First-principles data

## CdPd2Cu (space group Fm-3m)
DFT-PBEsol results
volume: 14.8 Å³/atom

## ordered GaP0.6Sb0.4 (space group #160), +3% biaxial strain in the (11-20) plane
DFT (r2SCAN) results
volume: 24.6 Å³/atom

## Ba3Lu2O6 (space group #139)
DFT-PBEsol results
volume: 17.6 Å³/atom

## CdAlGaSe3Te (space group #1), +3% biaxial strain in the (100) plane
r2SCAN+SOC results
volume: 28.9 Å³/atom

## CuAu-ordered CuAlS2, at 6 GPa
DFT (r2SCAN) results
volume: 17.2 Å³/atom
measured: CuAlS2 (I-42d) at ambient pressure: volume = 18.38 Å³/atom (diffraction)

## TiMoSeTe3 (space group #156)
rVV10 results
volume: 26.0 Å³/atom

## CdLaZnIn2 (space group #119)
PET-MAD-S 1.6 (machine-learned potential) results
volume: 24.2 Å³/atom

## Si2S3O (space group C2)
DFT (r2SCAN) results
volume: 20.6 Å³/atom

## ZrCd2 (space group #70)
DFT-PBEsol results
volume: 21.1 Å³/atom

## ordered W0.5Mo0.5S1.5Se0.5 (space group #156)
rev-vdW-DF2 results
volume: 18.6 Å³/atom

## ordered In0.4Al0.6As0.2Sb0.8 (space group #160)
r2SCAN+SOC results
volume: 30.3 Å³/atom

## ordered BaTe0.75Se0.25 (space group #221)
PET-MAD-S 1.6+D3(BJ) (machine-learned potential) results
volume: 41.1 Å³/atom

## TiCu2 (space group P6/mmm)
DFT-PBEsol results
volume: 12.8 Å³/atom

## KSe (space group #64)
DFT (r2SCAN) results
volume: 35.0 Å³/atom

## Cu2CrS4 (space group #111), +2% biaxial strain in the (001) plane
rVV10 results
volume: 21.1 Å³/atom

## Al6N2P2SbAs (space group P1)
hybrid DFT (HSE06) results
volume: 17.8 Å³/atom